DFT results

We ran PBEsol+D3 on InAlAsBi (Pmm2, No. 25) ((100) biaxial strain, ε = -2%) and found that its V/N is 29.0 Å³/atom. When PbPdS2 (Imma, No. 74) (under an applied pressure of 8 GPa) is calculated with PW91, the V/N is 19.7 Å³/atom. When PtPdZn2 (Pmmm) (-1% biaxial strain in the (001) plane) is calculated with PBEsol, the V/N is 13.7 Å³/atom. Experimentally, unstrained ZrC (Fm-3m) has a volume of 12.98 Å³/atom (298 K, diffraction). We ran PET-MAD-S 1.6 (machine-learned potential) on rock salt zirconium carbide (Fm-3m, No. 225) ((110) biaxial strain, ε = +0.8%) and found that its V/N is 13.3 Å³/atom.